{"formula": "In3GaAs3Sb", "sg": "Pm", "case": "+1.5% uniaxial strain along [001], other dimensions held", "xc": "DFT-r2SCAN", "remark": "without LO-TO splitting", "top optical phonon [cm-1]": 220}
{"formula": "Au2P2Se3O", "sg": "Cm", "xc": "r2SCAN+D3(BJ)", "remark": "without LO-TO splitting", "top optical phonon [cm-1]": 959}
{"formula": "Cd2Be3S2Te3", "sg": "R3m", "xc": "DFT-PBEsol", "remark": "without LO-TO splitting", "top optical phonon [cm-1]": 511}
{"formula": "orthorhombic tridymite (SiO2)", "sg": "C2221", "case": "at 1.5 GPa", "xc": "DFT-r2SCAN", "remark": "without LO-TO splitting", "top optical phonon [cm-1]": 1266, "expt.": "SiO2 (P42/mnm) at ambient pressure: highest zone-centre phonon = 966.2 cm⁻¹ (Raman)"}
{"formula": "delafossite AgInO2", "sg": "R-3m", "xc": "PET-OMat-S (machine-learned potential)", "remark": "without LO-TO splitting", "top optical phonon [cm-1]": 562, "expt.": "highest zone-centre phonon = 614 cm⁻¹ (3-layer polytype, powder, Raman)"}
{"formula": "inverse perovskite Sr3SnO", "case": "-2.4% biaxial strain in the (001) plane", "xc": "N12", "remark": "without LO-TO splitting", "top optical phonon [cm-1]": 298}
{"formula": "sodium aluminum oxide (NaAlO2)", "sg": "I-42d", "xc": "DFT-r2SCAN", "remark": "without LO-TO splitting", "top optical phonon [cm-1]": 812}
{"formula": "LaCN2Cl", "sg": "P2_1/m", "xc": "DFT-r2SCAN", "remark": "without LO-TO splitting", "top optical phonon [cm-1]": 2061}
{"formula": "Cd3In2GaP3Se3", "sg": "Cm", "case": "-0.8% biaxial strain in the (010) plane", "xc": "DFT-PBEsol", "remark": "without LO-TO splitting", "top optical phonon [cm-1]": 347}
{"formula": "Mg-Zr-Pd-Ga compound MgZrPdGa", "sg": "F-43m", "xc": "PET-OMat-S (machine-learned potential)", "remark": "without LO-TO splitting", "top optical phonon [cm-1]": 247}
{"formula": "RhAsTe", "sg": "P2_13", "xc": "DFT (LDA)", "remark": "without LO-TO splitting", "top optical phonon [cm-1]": 253}
{"formula": "lutetium scandium indium oxide (Lu2ScInO)", "sg": "P4/mmm", "case": "on the lattice of Y2ScInO", "xc": "DFT-r2SCAN", "remark": "without LO-TO splitting", "top optical phonon [cm-1]": 394}
{"formula": "niobium molybdenum selenide (NbMo3Se8)", "sg": "P-6m2", "xc": "r2SCAN+D3(BJ)", "remark": "without LO-TO splitting", "top optical phonon [cm-1]": 349}
{"formula": "tantalum oxide (TaO)", "sg": "R-3m", "xc": "rev-vdW-DF2", "remark": "without LO-TO splitting", "top optical phonon [cm-1]": 326}
{"formula": "YSeI", "sg": "Pmmn", "case": "-3% biaxial strain in the (001) plane", "xc": "optB88-vdW", "remark": "without LO-TO splitting", "top optical phonon [cm-1]": 233}
{"formula": "SiH3I", "sg": "Pmn21", "case": "at 4.5 GPa", "xc": "rVV10", "remark": "without LO-TO splitting", "top optical phonon [cm-1]": 2240}